I1 O6 Sc1 Si1 in P312, trigonal; MS-B86bl; hole mass (harmonic mean over directions): 0.760 m_e; median energy of the optical transitions: 4.656 eV
monoclinic tetrabromomethane in C2/c, monoclinic; r2SCAN+D3(BJ) (remark: doubtful); hole mass (harmonic mean over directions): 5.906 m_e
Bi2 Cl1 In1 S4 in C2/m, monoclinic; PBEsol (remark: doubtful); hole mass (harmonic mean over directions): 0.535 m_e
2H-tungsten disulphide in P6₃/mmc, hexagonal, +1.2% shear strain between [11-20] and [1-100]; GFN1-xTB (tight binding); hole mass (harmonic mean over directions): 0.640 m_e; energy relative to the unstrained cell: 0.637 meV/atom; shear stress: 0.992 GPa; vs measured: WS2 (single-layer 2H, P63/mmc): hole mass 0.45 m_e (monolayer, doped, 85 K, ARPES)
chalcopyrite zinc germanium diarsenide, at 2 GPa; PBEsol; hole mass (harmonic mean over directions): 0.059 m_e; vs measured: ZnGeAs2 (chalcopyrite, I-42d) at ambient pressure: hole mass 0.4 m_e
C₅H₆N₂S₅ in P1̄, triclinic; OFR2; hole mass (harmonic mean over directions): 3.581 m_e
Sr2SnS3 in C2/c; HSE06 (remark: doubtful); hole mass (harmonic mean over directions): 0.529 m_e
Hf1 S6 Zr2 in P3̄m1, trigonal; LAK; hole mass (harmonic mean over directions): 0.268 m_e
SrCaS2O8 in R-3, -1.6% uniaxial strain along [0001]; r2SCAN; hole mass (harmonic mean over directions): 3.004 m_e; energy relative to the unstrained cell: 0.685 meV/atom; uniaxial stress, positive in tension: -0.799 GPa
ordered Mg₀.₄Hg₀.₄Zn₀.₂Se in Imm2, orthorhombic; r2SCAN-L; hole mass (harmonic mean over directions): 0.289 m_e
ordered BiIn₀.₅Ga₀.₅CO in P3m1, trigonal, on the lattice of Y2InGaC2O2; r2SCAN; hole mass (harmonic mean over directions): 0.641 m_e; shear modulus (Hill average): 40.61 GPa; Young's modulus (Hill average): 113.5 GPa; elastic constant C11: 245.5 GPa; elastic constant C12: 148.9 GPa
Ba2 O6 U1 Zn1 in Fm3̄m, cubic; mTASK (remark: doubtful); hole mass (harmonic mean over directions): 1.236 m_e
ordered Ga₀.₂₅Al₀.₇₅P₀.₇₅As₀.₂₅ in R3m, rhombohedral; LDA; hole mass (harmonic mean over directions): 0.285 m_e; shear modulus (Hill average): 48.91 GPa; Young's modulus (Hill average): 123.1 GPa; elastic constant C11: 159.3 GPa; elastic constant C12: 52.78 GPa
Cs4Mg2Cd2Sb3As in Fmm2, at 1 GPa; PBEsol (remark: doubtful: the gap is so narrow that the bands may be inverted); hole mass (harmonic mean over directions): 0.370 m_e
C₂H₂N₆O₄ in P2₁/c, monoclinic, at 2 GPa; PBEsol+D3(BJ) (remark: doubtful); hole mass (harmonic mean over directions): 5.681 m_e
H2 I4 La1 Y1 in C2/m, monoclinic; rVV10 (remark: doubtful: the result may have an error that comes from the set-up or the analysis); hole mass (harmonic mean over directions): 2.728 m_e